compound & space group & system & functional & remark & result & experiment \\
\hline
Fe₂Si₃ & P-4c2, #116 & uniaxial strain ∥ [100]: -0.75% & PET-OMAD-S (machine-learned potential) & - & energy difference ΔE with respect to the unstrained lattice -1.070 meV/atom; stress along the uniaxial loading direction (positive for tension) -1.041 GPa & - \\
Sr2ScReO6 & Fm-3m & +2.25% biaxial strain in the (001) plane, other dimensions held & r²SCAN & doubtful & net spin moment 0.20 μB/atom & - \\
SbVSe₄ & P-6m2, #187 & alternating spin-up and spin-down (10-10) planes & PBE+D3(BJ) & - & volume per atom 22.0 A^3/atom & - \\
Mo3P & I-42m & -1.6% uniaxial strain along [100] & GGA-PBEsol & - & volume per atom 14.2 A^3/atom & unstrained Mo3P (I-42m): volume = 14.46 Å³/atom (173 K, diffraction) \\
Ga₂AlSb₃ & P3m1, #156 & - & PET-MAD-S 1.6+D3(BJ) (machine-learned potential) & - & volume per atom 28.6 A^3/atom & - \\
ordered GeS₁.₂₅Se₀.₇₅ & - & two-dimensional structure & HSE & doubtful: the step to a band edge, which was taken from another method's bands, may not hold here & calculated lowest direct bandgap 0.643 eV & - \\
BaZn₂ & Imma, #74 & -3% (001) biaxial strain & GGA-PBE & - & volume per atom 28.2 A^3/atom & - \\
ordered Cd₀.₅Zn₀.₅S & P-4m2, #115 & - & GGA-PBEsol & - & formation enthalpy -0.73 eV/atom & - \\
Cr₂Ir₃Cu₃ & P-4m2, #115 & pressurized to 15 GPa & GGA-PBEsol & - & calculated band gap Eg 0.00 eV & - \\
ordered Cd₀.₅Hg₀.₅Br₂ & P-4m2, #115 & -0.75% (001) biaxial strain & DFT-LDA & - & energy difference ΔE with respect to the unstrained lattice 0.214 meV/atom; half-trace of the in-plane stress tensor (compression negative) -0.137 GPa & - \\
KLaZr2O6 & Pmm2 & - & GGA-PBEsol & - & volume per atom 14.0 A^3/atom & - \\
Ni₃Cu₃Sn₂ & Pm, #6 & uniaxial strain ∥ [001]: +1.5% & GGA-PBEsol & - & lattice constant a 5.269 Å; unit-cell edge length b 4.230 Å; cell length c 5.401 Å; mass per unit volume 9.568 g/cm^3; average nearest-neighbor distance ⟨dNN⟩ 2.543 Å; shortest center-to-vertex distance in the Ni coordination polyhedron 2.533 Å & - \\